DFT results

Calculations on Ga<sub>5</sub>Al<sub>3</sub>N<sub>8</sub> (space group Cm, monoclinic) ((001) in-plane biaxial strain of +2.4%) with DFT-PBE yield a lattice parameter a of 11.28 angstrom, a length of lattice vector b of 6.521 angstrom, a lattice parameter c of 5.111 angstrom, a density ρ of 4.783 g cm⁻³, an average nearest-neighbor distance of 1.942 angstrom and a minimum first-shell distance around N of 1.909 angstrom.

With DFT-PBEsol, we obtain for orthorhombic ZnGeN2 (space group Pna21) a lattice parameter a of 5.459 angstrom, a length of lattice vector b of 6.420 angstrom, a lattice parameter c of 5.197 angstrom, a density ρ of 6.054 g cm⁻³ and an average nearest-neighbor distance of 1.906 angstrom. Measurements on it find a = 5.467, b = 6.446, c = 5.191 Å (powder XRD, on the paper's own axes).

With PBE+D3(BJ), we obtain for In2GaSe2S (space group Cm) (+2.4% biaxial strain in the (100) plane) a lattice parameter a of 19.63 angstrom, a length of lattice vector b of 3.977 angstrom, a lattice parameter c of 9.543 angstrom, a density ρ of 4.914 g cm⁻³, an average nearest-neighbor distance of 2.534 angstrom and a minimum first-shell distance around In of 2.542 angstrom.

Calculations on MgHg<sub>4</sub>S<sub>5</sub> (space group I-4, tetragonal) with DFT-r2SCAN yield a lattice parameter a of 9.290 angstrom, a lattice parameter c of 5.879 angstrom, a density ρ of 6.461 g cm⁻³, an average nearest-neighbor distance of 2.507 angstrom, a minimum first-shell distance around S of 2.449 angstrom and a longest S bond length in the first coordination shell of 2.576 angstrom.

Calculations on BaSrZr<sub>2</sub>O<sub>6</sub> (space group Amm2, orthorhombic) with DFT-r2SCAN yield a lattice parameter a of 8.355 angstrom, a length of lattice vector b of 5.909 angstrom, a lattice parameter c of 5.910 angstrom, a density ρ of 5.730 g cm⁻³, an average nearest-neighbor distance of 2.243 angstrom and a shortest interatomic distance involving Zr of 2.062 angstrom.

With DFT-PBE, we obtain for HfNb<sub>3</sub>Si<sub>3</sub>Ge (space group Pm, monoclinic) (ε_[010] = +0.5%, uniaxial) a lattice parameter a of 5.121 angstrom, a length of lattice vector b of 3.795 angstrom, a lattice parameter c of 6.700 angstrom, a density ρ of 7.831 g cm⁻³, an average nearest-neighbor distance of 2.551 angstrom and a minimum first-shell distance around Ge of 2.542 angstrom.

Calculations on Cs2Ni3P2I2 (space group Fmm2) (+1% biaxial strain in the (100) plane) with DFT-PBEsol yield a lattice parameter a of 6.258 angstrom, a length of lattice vector b of 15.09 angstrom, a lattice parameter c of 10.98 angstrom, a density ρ of 4.853 g cm⁻³, an average nearest-neighbor distance of 2.596 angstrom and a minimum first-shell distance around Cs of 3.634 angstrom.

With DFT-PBE, we obtain for Ti<sub>2</sub>IrPtSi<sub>4</sub> (space group Pm, monoclinic) (ε_[010] = +1%, uniaxial) a lattice parameter a of 4.666 angstrom, a length of lattice vector b of 3.888 angstrom, a lattice parameter c of 6.480 angstrom, a density ρ of 8.412 g cm⁻³, an average nearest-neighbor distance of 2.407 angstrom and a minimum first-shell distance around Ti of 2.381 angstrom.

Calculations on Ti2AlN (space group P63/mmc) (-2.4% biaxial strain in the (0001) plane) with DFT-PBE yield a lattice parameter a of 2.923 angstrom, a lattice parameter c of 13.84 angstrom, a density ρ of 4.436 g cm⁻³, an average nearest-neighbor distance of 2.255 angstrom, a minimum first-shell distance around N of 2.063 angstrom and a longest N bond length in the first coordination shell of 2.063 angstrom. Experiment gives unstrained Ti2AlN (hexagonal H phase, P63/mmc) a = 2.991 Å and a density of 4.3 g/cm³ (calculated from lattice parameters).

Calculations on NbAsI (space group P3m1) with PBE+D3(BJ) yield a lattice parameter a of 3.563 angstrom, a lattice parameter c of 6.253 angstrom, a density ρ of 7.119 g cm⁻³ and an average nearest-neighbor distance of 2.676 angstrom.

With DFT-PBE, we obtain for tetragonal zirconium oxysulfide (space group P4/nmm, tetragonal) ((001) in-plane biaxial strain of +1%) a lattice parameter a of 3.647 angstrom, a lattice parameter c of 6.344 angstrom, a density ρ of 5.482 g cm⁻³, an average nearest-neighbor distance of 2.383 angstrom, a minimum first-shell distance around O of 2.208 angstrom and a longest O bond length in the first coordination shell of 2.208 angstrom. When unstrained ZrOS (cubic, P213) is measured, the density is 4.87 g/cm³.

With DFT-PBE, we obtain for Ba<sub>4</sub>CaO<sub>5</sub> (space group I4/mmm, tetragonal) a lattice parameter a of 3.892 angstrom, a lattice parameter c of 27.51 angstrom, a density ρ of 5.336 g cm⁻³ and an average nearest-neighbor distance of 2.571 angstrom.

With DFT-PBE, we obtain for Co<sub>3</sub>NiAl<sub>4</sub> (space group R3, rhombohedral) a lattice parameter a of 6.514 angstrom, a lattice parameter c of 7.955 angstrom, a density ρ of 5.852 g cm⁻³, an average nearest-neighbor distance of 2.394 angstrom, a minimum first-shell distance around Co of 2.385 angstrom and a longest Co bond length in the first coordination shell of 2.895 angstrom.

With PBE+U, we obtain for Bi<sub>2</sub>Cr<sub>2</sub>O<sub>7</sub> (space group Fd-3m, cubic) a lattice parameter a of 10.67 angstrom.

Calculations on Co<sub>2</sub>SiO<sub>4</sub> (cobalt orthosilicate) (space group Fd-3m, cubic) (pressure: 4 GPa) with DFT-PBE yield a lattice parameter a of 8.105 angstrom, a density ρ of 5.238 g cm⁻³, an average nearest-neighbor distance of 1.778 angstrom, a minimum first-shell distance around Si of 1.655 angstrom, a longest Si bond length in the first coordination shell of 1.655 angstrom and a volume change of -1.899 %. Measurements on Co2SiO4 (spinel, Fd-3m) at ambient pressure find a density of 5.17 g/cm³. Measurements on Co2SiO4 (γ (spinel), Fd-3m) at ambient pressure find a = 8.139 Å (296 K, X-ray diffraction).

Calculations on NiFe (space group Cm) with DFT-PBE yield a lattice parameter a of 8.058 angstrom, a length of lattice vector b of 3.545 angstrom, a lattice parameter c of 7.101 angstrom, a density ρ of 8.386 g cm⁻³, an average nearest-neighbor distance of 2.491 angstrom and a ∠(a, c) of the conventional cell of 116.6 °. Experimentally, NiFe (tetrataenite, P4/mmm) has a density of 8.28 g/cm³.